Calculated properties

Within DFT-PBEsol, AlTaC2 (P63mc) is found to have a C13 of 125.5 GPa, a C33 of 160.2 GPa and a C44 of 74.41 GPa.
Within mBJ, cubic indium gallium phosphide (In3GaP4) (P-43m) is found to have a calculated direct band gap of 1.588 eV. Experiment gives In0.75Ga0.25P (P63mc) a band gap of 1.6 eV (nanostructure, 10 K, photoluminescence assigned to band-to-band emission).
Within PW91, monoclinic Sn4SiGe3 (Cm) (+1.5% (001) biaxial strain) is found to have a V/N of 30.2 Å³/atom.
Within PET-OMat-S (machine-learned potential), a freestanding sheet of hafnium zirconium selenide (HfZrSe4) (both in-plane lattice constants changed by +2.4%) is found to have a strain energy per atom of 10.73 meV per atom and an average in-plane stress σ2D (+ tensile, − compressive) of 1.643 N/m.
Within PBE0, indium(III) nitride is found to have a calculated band gap of 1.42 eV. In the lab, it shows a band gap of 0.7 eV (approximate).
Within MACE-MPA-0 (machine-learned potential), rhombohedral NiTi intermetallic (R-3m) is found to have a V/N of 13.7 Å³/atom. In the lab, NiTi (P21/m) shows a volume of 13.73 Å³/atom (diffraction).
rhombohedral scandium indium oxide (ScInO3) (R32) (R32 configuration, 12% heteroatomic pairs) was studied in DFT-PBEsol, where its V/N equals 12.2 Å³/atom.
Within PET-MAD-S 1.6 (machine-learned potential), monoclinic Zn2SnGeO6 (C2/m) is found to have a V/N of 11.3 Å³/atom.
tetragonal In3P2As (I-4m2) was studied in DFT-PBEsol, where its frequency of the lowest Γ-point optical mode (negative values denote imaginary frequencies) equals 50.46 cm^-1.
GeSb2Te4 (R-3m) (-1% biaxial strain in the (0001) plane) was studied in DFT-PBEsol, where its strain energy per atom equals 1.151 meV per atom and its average in-plane stress (σxx + σyy)/2 (tensile > 0) equals -0.589 GPa.
trigonal YbGeP2 (P3m1) (under an applied pressure of 1 GPa) was studied in DFT (LDA), where its electronic DOS in a window of about ±0.2 eV centered on the Fermi energy equals 1.004 states/eV per atom and its average Fermi velocity equals 1.452 10⁵ m/s.
Within DFT-PBEsol, orthorhombic bismuth fluoride (-1% (001) biaxial strain) is found to have a strain energy per atom of 1.280 meV per atom and an average in-plane stress (σxx + σyy)/2 (tensile > 0) of -1.210 GPa.